With HSE, we obtain for Bi3AsS3 [#160] a computed minimum direct band gap of 1.89 eV.

With HSE, we obtain for moganite (silica) a computed minimum direct band gap of 8.02 eV. In the lab, SiO2 (P42/mnm) shows an optical gap of 8.75 eV (single crystal, 290 K, optical absorption threshold).

Calculations on Y2Mo3O12 (yttrium molybdate) [#32] with HSE yield a computed minimum direct band gap of 5.16 eV, a density ρ of 3.81 g cm⁻³ and an energy relative to the most stable decomposition products of 27 meV/atom. Measurements on Y2Mo3O12 (tetragonal, P-421m) find a density of 4.79 g/cm³.

Calculations on Ca3Se2S [#9] with HSE yield a computed minimum direct band gap of 4.15 eV.

With HSE, we obtain for GaYTeO6 [#163] a computed minimum direct band gap of 5.52 eV, a density ρ of 5.78 g cm⁻³ and an energy relative to the most stable decomposition products of -23 meV/atom.

With HSE, we obtain for SbAsSe3 [#14] a computed minimum direct band gap of 1.82 eV and a computed fundamental gap including spin–orbit effects of 1.73 eV.

Calculations on FeLiGe2O6 [#15] with r2SCAN+U yield a computed minimum direct band gap of 2.98 eV and a computed fundamental gap including spin–orbit effects of 2.89 eV.

Calculations on AlCdSbTe [#160] with HSE yield a computed minimum direct band gap of 1.62 eV and a density ρ of 5.03 g cm⁻³.

Calculations on monoclinic strontium aluminate with HSE yield a computed minimum direct band gap of 6.04 eV. When it is measured, the optical gap is 6.5 eV (onset of fundamental absorption in VUV spectra).

With r2SCAN+rVV10, we obtain for Zn2Si2As3P [#5] a computed minimum direct band gap of 1.36 eV.

With HSE06+D3, we obtain for CdCa2Sb2 [#62] a computed minimum direct band gap of 0.57 eV, a density ρ of 5.25 g cm⁻³ and an energy relative to the most stable decomposition products of -27 meV/atom.

Calculations on liberite (lithium beryllium silicate) with HSE yield a computed minimum direct band gap of 8.32 eV, a density ρ of 2.72 g cm⁻³ and an energy relative to the most stable decomposition products of -34 meV/atom. In experiments on Li2BeSiO4 (Pc), the density is 2.688 g/cm³ (liberite).

Calculations on AsN9 [#14] with HSE06+D3 yield a computed minimum direct band gap of 4.57 eV, a density ρ of 2.32 g cm⁻³ and an energy relative to the most stable decomposition products of 760 meV/atom.

With HSE, we obtain for SnCdCu2SeS3 [#8] a computed minimum direct band gap of 0.97 eV.

With HSE, we obtain for SiTe (silicon monotelluride) [#36] a computed minimum direct band gap of 1.08 eV.

With HSE, we obtain for AlIn2Cu3Se6 [#5] a computed minimum direct band gap of 1.24 eV, a density ρ of 5.34 g cm⁻³ and an energy relative to the most stable decomposition products of 4 meV/atom.